Computed values

Task: estimate the rVV10 result for SnVW2S8 (Cm).
Answer: a 24.88 Å, unit-cell parameter b 3.306 Å and lattice parameter c 5.969 Å

Task: estimate the DFT (PBEsol) result for O_Cl in rorisite (CaFCl) (1-in-8 doping, with +1.2% equibiaxial strain parallel to (001)).
Answer: a 3.892 Å, lattice parameter c 6.630 Å, average distance from the dopant site to its 13 nearest neighbors 2.993 Å and lattice volume change on a per-atom basis -0.411 %

Task: estimate the DFT (r2SCAN) result for Ga substituting for Cd (site 1 of 4) in Mg3Cd4Se2Te5 (P1) (1 in 8).
Answer: a 4.524 Å, unit-cell parameter b 7.800 Å, lattice parameter c 13.45 Å, average distance from the dopant site to its 4 nearest neighbors 2.788 Å and lattice volume change on a per-atom basis -0.095 %

Task: estimate the DFT (r2SCAN) result for Rh6LaSi4 (P-6m2).
Answer: a 7.007 Å and lattice parameter c 3.817 Å
As measured, Rh6LaSi4 (P-6m2) has a = 7.006, c = 3.805 Å (single crystal, single-crystal X-ray diffraction).